GGA-PBE predicts that Al<sub>3</sub>As<sub>2</sub>P (space group P3m1, No. 156) has an ε(0) of 11.2.

GGA-PBE gives Mg<sub>3</sub>S<sub>2</sub>Se<sub>2</sub>Zn (space group I4/mmm, No. 139) a volume of 19.0 Å³/atom.

MS2 predicts that Al<sub>7</sub>LaN<sub>8</sub> (space group P4/mmm, No. 123) (remark: doubtful: it includes the strain energy of another functional's geometry) has an E<sub>form</sub> of -1.01 eV atom⁻¹.

TPSS predicts that GePb (space group F-43m, No. 216) has a volume of 33.1 Å³/atom.

BLYP predicts that CP<sub>2</sub>W<sub>3</sub> (space group R32, No. 155) (at the lattice parameters of Ta<sub>3</sub>CP<sub>2</sub>) has a mean density of states in a window of roughly ±0.2 eV centred on E<sub>F</sub> of 0.513 states/eV per atom.

PET-OMat-S (machine-learned potential) gives ZrWC2 (space group P-6m2) (-2% biaxial strain in the (0001) plane) a frequency of the lowest Γ-point optical mode (negative values denote imaginary frequencies) of 150.4 cm-1.

GGA-PBEsol gives CaH<sub>4</sub>Mg (space group P4/mmm, No. 123) a mean density of states in a window of roughly ±0.2 eV centred on E<sub>F</sub> of 0.056 states/eV per atom, an elastic constant C<sub>11</sub> of 94.28 GPa, an elastic constant C<sub>12</sub> of 38.97 GPa, an elastic constant C<sub>13</sub> of 20.04 GPa, an elastic constant C<sub>33</sub> of 127.7 GPa and an elastic constant C<sub>44</sub> of -10.22 GPa.

GGA-PBE predicts that CNb<sub>2</sub>P (space group P3m1, No. 156) has a calculated density of 5.617 g/cm^3, a mean nearest-neighbour (NN) spacing of 2.167 Å, a lattice parameter a of 3.407 Å, a cell length c of 6.726 Å and a P-site bond length averaged over the 4 nearest neighbours of 2.478 Å. Experimentally, CNb2P (P63/mmc) has a density of 7.09 g/cm³ (theoretical density from lattice parameters).

SevenNet-0 (machine-learned potential) gives rock-salt AsTb ((001) biaxial strain, ε = -2.25%) a volume of 24.3 Å³/atom. In experiments on unstrained AsTb (Fm-3m), the volume is 24.73 Å³/atom (diffraction).

DFT-LDA gives Ge2Al2O5 (space group P-3m1) an E<sub>form</sub> of -2.06 eV atom⁻¹.

TPSS gives Si<sub>4</sub>Ti<sub>3</sub>V (space group Pmmm, No. 47) a volume of 13.8 Å³/atom.

RPBE gives GaInAsSb (space group P3m1) a volume of 30.7 Å³/atom.